[r2SCAN] ZnGa2SiO6 [P4/nmm]: calculated minimum vertical gap between the valence and conduction bands = 3.58 eV
[r2SCAN+rVV10] orthorhombic GaNiS2 [I2_12_12_1]: elastic shear modulus = 36 GPa, Young's modulus of elasticity = 95 GPa
[r2SCAN] tetragonal Mn4Sc4Si7 [I4/mmm]: E(lowest collinear) − E(spin spiral) = 0.0 meV per magnetic atom, spin-spiral rotation angle per unit length = 0 ° per nm, departure from collinearity between the closest mutually rotated neighbouring moments in the spiral = 0.00 °
[r2SCAN with spin-orbit coupling in second variation] La3Mn2PN4 [P4/mmm]: orbital magnetic moment of the most magnetic atom (r2SCAN) = -0.010 μB
[r2SCAN+U] Cu3WO5 [C2/m] (remark: the magnetic order is undecided): largest atom-resolved magnetic moment = 0.63 μB, saturation magnetic polarisation J_s = 0.00 T, lowest energy among non-FM spin configurations, referenced to FM = -1 meV per magnetic atom
[r2SCAN] orthorhombic Y2Sr2Se5 [Pbam]: E_form = -2.27 eV per atom
[r2SCAN] Al2Ge3N4 [Pca21]: atomic volume = 13.4 Å³/atom
[HSE06] alpha-As2Te3 [C2/m]: atomic volume = 30.2 Å³/atom [measured: volume 28.45 Å³/atom (diffraction)]
[r2SCAN+U+rVV10] tetragonal TaTiF7 [I4/mmm]: lowest energy among non-FM spin configurations, referenced to FM = -1 meV per magnetic atom
[r2SCAN] orthorhombic Zr2SrO5 [Fddd]: magnetic moment = 0.00 μ_B/atom
[DD-r2SCANH] CaB2O4 [P21/c]: calculated band gap E_g = 10.39 eV
[PBEsol] tetragonal RuSrN [P4_2/mmc]: elastic shear modulus = 56 GPa, Young's modulus of elasticity = 143 GPa
[r2SCAN+U] HoCdMnScO6 [P-1]: E_form = -2.84 eV per atom
[PBEsol+DMFT at 600 K with a fixed double counting] tetragonal Zn2Fe4Ba3As4P2 [I4mm]: smaller of the magnetic-ion shares of the valence and conduction band edge states in DMFT, taken as 0 when no gap exists or a wide band sets it = 0.00 %
[HSE06] Pt2TiO6 [P2/m]: E_form = -1.37 eV per atom
[PBEsol] fergusonite LaNbO4 [C2/c]: atomic volume = 13.6 Å³/atom [measured: volume 13.95 Å³/atom (diffraction)]